First-principles data

HfSi3O8 (P-4m2), at 12 GPa / DFT-PBE / lattice parameter along the a axis: 3.567 Å / c lattice constant: 9.089 Å / mass density: 5.610 g/cm³ / mean NN distance: 1.771 Å / average nearest-neighbor distance at the 4-coordinate Hf site: 1.939 Å
MnFeNi2 (Pmmm), biaxially strained by +1% in the (001) plane / DFT-PBEsol / lattice parameter along the a axis: 2.508 Å / lattice parameter b: 3.578 Å / c lattice constant: 4.932 Å / mass density: 8.562 g/cm³ / mean NN distance: 2.452 Å / shortest Mn nearest-neighbour distance: 2.466 Å
CuAlAsI, two-dimensional crystal / DFT-PBE / lattice parameter along the a axis: 4.086 Å / mean NN distance: 2.488 Å / separation of the outermost nuclei along the surface normal: 4.003 Å / shortest As nearest-neighbour distance: 2.317 Å / longest As–neighbour distance in the first coordination sphere: 2.419 Å
Mn3Pt (P-4m2), biaxially strained by -1.5% in the (001) plane / DFT-PBEsol / lattice parameter along the a axis: 3.605 Å / c lattice constant: 3.806 Å / mass density: 12.08 g/cm³ / mean NN distance: 2.551 Å / shortest Mn nearest-neighbour distance: 2.549 Å / longest Mn–neighbour distance in the first coordination sphere: 2.677 Å
ordered SnS0.5Se0.5 (Pmn21), biaxially strained by +3% in the (010) plane / rev-vdW-DF2 / lattice parameter along the a axis: 4.235 Å / lattice parameter b: 11.32 Å / c lattice constant: 4.535 Å / mass density: 5.322 g/cm³ / mean NN distance: 2.710 Å / shortest S nearest-neighbour distance: 2.636 Å
Ni3AsO4F3 (R3) / PBE+U / lattice parameter along the a axis: 12.19 Å / c lattice constant: 3.832 Å
L10 CoPt (P4/mmm) / DFT-PBEsol / lattice parameter along the a axis: 2.658 Å / c lattice constant: 3.666 Å / mass density: 16.29 g/cm³ / mean NN distance: 2.625 Å / min. NN distance for Pt: 2.625 Å [experiment: a = 2.691, c = 3.684 Å (diffraction); CoPt (phase not stated): density = 15.7 g/cm³ (X-ray density)]
NiVTe4 (P21/m), +2.4% [010] uniaxial strain / DFT-PBEsol / lattice parameter along the a axis: 6.083 Å / lattice parameter b: 3.669 Å / c lattice constant: 12.85 Å / mass density: 7.181 g/cm³ / mean NN distance: 2.563 Å / shortest Te nearest-neighbour distance: 2.531 Å
Zr3W3Al2C4 (P3m1) / DFT-PBEsol / lattice parameter along the a axis: 3.126 Å / c lattice constant: 19.10 Å / mass density: 9.525 g/cm³ / mean NN distance: 2.279 Å
Zn3S2Se (P3m1) / DFT-PBEsol / lattice parameter along the a axis: 3.854 Å / c lattice constant: 18.90 Å / mass density: 4.634 g/cm³ / mean NN distance: 2.343 Å / shortest Zn nearest-neighbour distance: 2.313 Å / longest Zn–neighbour distance in the first coordination sphere: 2.439 Å
GdYO2 (R3m), -1% biaxial strain in the (0001) plane / DFT-PBE / lattice parameter along the a axis: 3.739 Å / c lattice constant: 18.63 Å / mass density: 6.144 g/cm³ / mean NN distance: 2.277 Å / shortest Gd nearest-neighbour distance: 2.332 Å / longest Gd–neighbour distance in the first coordination sphere: 2.406 Å
PtPdNi2Si4 (Pm), -2% biaxial strain in the (001) plane / DFT-PBE / lattice parameter along the a axis: 5.303 Å / lattice parameter b: 3.403 Å / c lattice constant: 6.002 Å / mass density: 8.143 g/cm³ / mean NN distance: 2.355 Å / shortest Pd nearest-neighbour distance: 2.342 Å
cubic RuO4, under 0.5 GPa / r2SCAN+D3(BJ) / lattice parameter along the a axis: 8.263 Å / mass density: 3.887 g/cm³ / mean NN distance: 1.688 Å / shortest O nearest-neighbour distance: 1.688 Å / longest O–neighbour distance in the first coordination sphere: 1.688 Å / relative volume change: -2.907 % [experiment: RuO4 (monoclinic, C2/c) at ambient pressure: density = 3.29 g/cm³ (298 K)]
Al8P7As (R3m) / DFT-PBE / lattice parameter along the a axis: 3.912 Å / c lattice constant: 76.68 Å / mass density: 2.488 g/cm³ / mean NN distance: 2.388 Å / shortest As nearest-neighbour distance: 2.431 Å / longest As–neighbour distance in the first coordination sphere: 2.473 Å
Li2HgGeO4 (C2221), +3% uniaxial strain along [010] / DFT-PBEsol / lattice parameter along the a axis: 7.482 Å / lattice parameter b: 8.510 Å / c lattice constant: 6.390 Å / mass density: 5.731 g/cm³ / mean NN distance: 1.873 Å / shortest Hg nearest-neighbour distance: 2.211 Å
Ba3ZrTi2O9 (P4mm), under 10 GPa / DFT-PBEsol / lattice parameter along the a axis: 3.989 Å / c lattice constant: 11.88 Å / mass density: 6.528 g/cm³ / mean NN distance: 2.123 Å / shortest O nearest-neighbour distance: 1.909 Å / longest O–neighbour distance in the first coordination sphere: 2.095 Å
WTaSTe3 (P3m1), under 4 GPa / rev-vdW-DF2 / lattice parameter along the a axis: 3.409 Å / c lattice constant: 13.23 Å / mass density: 9.725 g/cm³ / mean NN distance: 2.655 Å / shortest S nearest-neighbour distance: 2.442 Å / longest S–neighbour distance in the first coordination sphere: 2.442 Å
Na2HPO4 (P21), -1% uniaxial strain along [010] / DFT (r2SCAN) / lattice parameter along the a axis: 5.403 Å / lattice parameter b: 6.747 Å / c lattice constant: 5.447 Å / mass density: 2.645 g/cm³ / mean NN distance: 1.586 Å / shortest Na nearest-neighbour distance: 2.264 Å [experiment: unstrained Na2HPO4 (nahpolite, P21/m): density = 2.58 g/cm³]
MgCd3Zn4O8 (P3m1) / DFT-PBE / lattice parameter along the a axis: 3.397 Å / c lattice constant: 22.43 Å / mass density: 5.562 g/cm³ / mean NN distance: 2.030 Å / shortest Zn nearest-neighbour distance: 1.974 Å / longest Zn–neighbour distance in the first coordination sphere: 2.056 Å
Y2Sc2InN5 (I4/mmm) / DFT-PBEsol / lattice parameter along the a axis: 3.325 Å / c lattice constant: 23.19 Å / mass density: 5.863 g/cm³ / mean NN distance: 2.263 Å / shortest Y nearest-neighbour distance: 2.298 Å / longest Y–neighbour distance in the first coordination sphere: 2.516 Å
HgIn2Te4 (I-4) / DFT (LDA) / lattice parameter along the a axis: 6.137 Å / c lattice constant: 12.22 Å / mass density: 6.785 g/cm³ / mean NN distance: 2.776 Å [experiment: a = 6.18, c = 12.3 Å, density = 6.34 g/cm³ (tetragonal, chalcopyrite type, directly measured)]
In2Ga2AlP5 (R3m), -2.4% biaxial strain in the (0001) plane / DFT (r2SCAN) / lattice parameter along the a axis: 3.886 Å / c lattice constant: 49.61 Å / mass density: 4.230 g/cm³ / mean NN distance: 2.393 Å / shortest Al nearest-neighbour distance: 2.365 Å / longest Al–neighbour distance in the first coordination sphere: 2.374 Å
Ca2AlTaO6 (I4/m), under 12 GPa / DFT (LDA) / lattice parameter along the a axis: 5.193 Å / c lattice constant: 7.571 Å / mass density: 6.247 g/cm³ / mean NN distance: 1.952 Å / shortest O nearest-neighbour distance: 1.842 Å / longest O–neighbour distance in the first coordination sphere: 1.943 Å
NdNiGa4 (Cmcm) / DFT-PBE / lattice parameter along the a axis: 4.171 Å / lattice parameter b: 15.70 Å / c lattice constant: 6.614 Å
Ti2N2O (Cc) / DFT (r2SCAN) / lattice parameter along the a axis: 8.746 Å / lattice parameter b: 5.141 Å / c lattice constant: 5.527 Å / mass density: 4.431 g/cm³ / mean NN distance: 1.890 Å / lattice angle β of the conventional cell: 122.5 degrees
ReSTe (F-43m) / DFT-PBEsol / lattice parameter along the a axis: 10.03 Å / mass density: 9.116 g/cm³ / mean NN distance: 2.483 Å [experiment: a = 10.044 Å (296 K, diffraction)]
Eu2Co12P7 (P-6) / PBE+U / lattice parameter along the a axis: 9.104 Å / c lattice constant: 3.593 Å
CdB2ZrO6 (R-3), biaxially strained by +2% in the (0001) plane / DFT-PBE / lattice parameter along the a axis: 5.044 Å / c lattice constant: 15.59 Å / mass density: 4.659 g/cm³ / mean NN distance: 1.565 Å / shortest O nearest-neighbour distance: 1.392 Å / longest O–neighbour distance in the first coordination sphere: 1.392 Å
BaPbZr2O6 (Pmm2), -1% [010] uniaxial strain / DFT-PBEsol / lattice parameter along the a axis: 4.173 Å / lattice parameter b: 8.242 Å / c lattice constant: 4.217 Å / mass density: 7.133 g/cm³ / mean NN distance: 2.174 Å / shortest Ba nearest-neighbour distance: 2.850 Å
GeSi2 (P-3m1), -2.4% [1-100] uniaxial strain / DFT-PBEsol / lattice parameter along the a axis: 3.832 Å / c lattice constant: 9.556 Å / mass density: 3.466 g/cm³ / mean NN distance: 2.353 Å / shortest Ge nearest-neighbour distance: 2.364 Å / longest Ge–neighbour distance in the first coordination sphere: 2.450 Å
ordered Ge0.4Si0.6O2 (C2), biaxially strained by +0.5% in the (001) plane / DFT-PBE / lattice parameter along the a axis: 10.61 Å / lattice parameter b: 10.32 Å / c lattice constant: 7.946 Å / mass density: 1.945 g/cm³ / mean NN distance: 1.657 Å / shortest Si nearest-neighbour distance: 1.621 Å
In2NAs (R3m), -1% [0001] uniaxial strain / DFT (r2SCAN) / lattice parameter along the a axis: 3.910 Å / c lattice constant: 38.80 Å / mass density: 6.178 g/cm³ / mean NN distance: 2.319 Å / shortest In nearest-neighbour distance: 2.155 Å / longest In–neighbour distance in the first coordination sphere: 2.580 Å